## Cd2Te3I2Br2 (space group P-3m1)
r2SCAN+D4 results
shear modulus G: 10 GPa
Young's modulus E: 25 GPa

## LuBO3 (space group C2/c), temperature: 300
r²SCAN results
isotopically pure average lattice thermal conductivity at 300 K (r2SCAN, BTE): 4.28 W m-1 K-1
Γ_4ph/Γ_total of heat-carrying phonons at 300 K (r2SCAN, BTE): 7.0 %
phonon mean free path at 50% cumulative lattice thermal conductivity at 300 K (BTE, r2SCAN): 88.7 nm

## InAs
HSE06 results
computed E_gap: 0.25 eV
expt.: band gap 0.36 eV (zinc blende)

## Pt4Cu5O9 (space group I-42m)
r2SCAN+U results
formation energy per atom: -0.72 eV atom⁻¹

## MoGaO3 (space group P63/mmc), temperature: 300
Boltzmann equation in r2SCAN+U results
remark: without scattering by spins
r2SCAN+U direction-averaged lattice thermal conductivity κ_L at 300 K: 51.5 W m-1 K-1
minimum over directions of the lattice thermal conductivity κ_l at 300 K from Boltzmann transport using r2SCAN with a Hubbard U correction: 43.96 W m-1 K-1
κ_lat anisotropy ratio (max/min) at 300 K from BTE calculations using r2SCAN with a Hubbard U correction: 1.26

## ZnCN2 (space group I-4m2)
r2SCAN+rVV10 results
formation energy per atom: -0.16 eV atom⁻¹

## Ta2CaO6 (space group P-31m)
r2SCANh results
remark: without LO-TO splitting
highest phonon wavenumber at q = 0 (without LO–TO splitting): 774 1/cm

## TiZnO3 (space group C2/m)
r2SCAN, an upper bound results
stabilisation energy of the polar phase relative to the non-polar reference: 0.0 meV per atom
polarisation reversal barrier: 0.0 meV per atom

## LiAu2 (space group R-3m), (0001) surface
r2SCAN+rVV10 results
work function: 4.31 eV

## VThO4Cl (space group C2/m)
DD-r2SCANH with spin-orbit coupling results
DD-r²SCANH E_g(min. direct) − E_g(fundamental): 0.23 eV

## CuTa2Hf (space group P4/nmm)
r²SCAN results
formation energy per atom: -0.04 eV atom⁻¹

## Ga3Fe2N5 (space group Imm2)
r²SCAN results
largest atomic magnetic moment: 3.30 μ_B
net magnetization: 0.00 T
E(lowest non-FM order) − E(FM): -551 meV per magnetic atom

## NiPtO3 (space group R3c), temperature: 300
Boltzmann equation in r2SCAN+U results
mean relative phonon linewidth at 300 K (BTE, r2SCAN+U): 0.71 %
coherence fraction κ_C/κ_L at 300 K (r2SCAN+U, BTE): 0.48 %

## In4GaP5 (space group I-4)
HSE06 results
total magnetic moment per atom: 0.00 μB per atom

## ScHO (space group P21/c)
r2SCAN+rVV10 results
incompressibility: 112 GPa

## Pt3Na2Sb (space group P63/mmc), (0001) slab
r²SCAN results
surface energy per unit area: 0.69 J m-2

## CdCo2Ti3 (space group Fd-3m)
r²SCAN results
crystallographic density D_x: 6.84 g/cm³
E_compound − E_competing phases: 252 meV per atom
energy of cohesion: 4.14 eV atom⁻¹
N(E_F): 0.68 per eV per atom

## WSnCaO6 (space group P312)
r²SCAN results
total magnetic moment per atom: 0.00 μB per atom

## Bi3InKP (space group Pnma)
r²SCAN results
crystallographic density D_x: 6.59 g/cm³
energy of cohesion: 2.52 eV atom⁻¹

## AuTcSc2 (space group P4/mmm), spin-orbit: if heavy
Ziman's formula (on r2SCAN's electron-phonon coupling, with PBEsol's spin-orbit correction) results
temperature coefficient of the phonon-limited resistivity at 300 K (r2SCAN, with any spin-orbit correction): 0.364 % per K

## Bi2Y2Te (space group P4/nmm)
r²SCAN results
formation energy per atom: -1.12 eV atom⁻¹

## MoO3 (space group P63/m)
HSE06 results
computed min. direct gap: 4.45 eV
computed band gap including spin-orbit coupling: 4.31 eV
expt.: MoO3 (Pnma): band gap 2.8 eV (powder, diffuse reflectance); MoO3 (orthorhombic alpha-MoO3, Pnma): smallest direct gap 3.2 eV (nanostructure, diffuse reflectance spectroscopy)

## BiSrRbO3 (space group P213)
DD-r2SCANH with spin-orbit coupling results
DD-r²SCANH E_g(min. direct) − E_g(fundamental): 0.02 eV

## Rh3Li2As (space group P4/nmm)
r²SCAN results
crystallographic density D_x: 8.85 g/cm³
E_compound − E_competing phases: 26 meV per atom
energy of cohesion: 4.17 eV atom⁻¹
N(E_F): 0.33 per eV per atom

## GaTi3O (space group Cmcm)
r²SCAN results
total magnetic moment per atom: 0.00 μB per atom

## Cr2Ni2Ge2O9 (space group P-3c1)
r2SCAN+U results
crystallographic density D_x: 5.91 g/cm³
E_compound − E_competing phases: 48 meV per atom

## Al2ZnGeSb4 (space group I-42m), carriers: both
a model fitted to full electron-phonon transport (PBEsol, on bands fitted to HSE06's, with spin-orbit coupling) results
maximum n-type power factor (direction-averaged, from a model fitted to full matrix elements): 47 μW/(cm K²)
optimal orientation-averaged p-type S²σ from a model fitted to full e-ph matrix elements: 37 μW/(cm K²)

## IrLaCa2Sr (space group P4/mmm)
r²SCAN results
bandwidth of hyperbolic dispersion: 0.00 eV
chroma: 10
lightness L*: 80
CIELAB red–green component: -1
CIE 1976 colour parameter b*: 10
smallest eigenvalue of the plasma frequency tensor: 2.33 eV

## NiTc3La2 (space group R-3m)
r²SCAN results
formation energy per atom: -0.03 eV atom⁻¹

## PtPo7O16 (space group C2/c)
HSE06 results
computed min. direct gap: 3.01 eV

## CuZrHf (space group C2/m), (310) slab
r²SCAN results
work function: 3.98 eV

## CuTlO (space group I4/m)
AMSET without the carriers' screening of phonons (r2SCAN's bands fitted to HSE06's, with spin-orbit coupling) results
POP share of the total electron scattering rate at 900 K (pure crystal): 98 %
thermoelectric power factor (PF) anisotropy ratio, best/worst axis, with electron doping optimised for the best axis (AMSET, T = 900 K): 2.6
maximum n-type power factor along the best axis at 900 K (AMSET): 7.4 μW/(cm K²)
electrical conductivity σ calculated with AMSET for 10¹⁹ cm⁻³ electron doping at 900 K: 30 S/cm
electron mobility at n = 10¹⁹ cm⁻³ and 900 K (AMSET): 19 cm²/Vs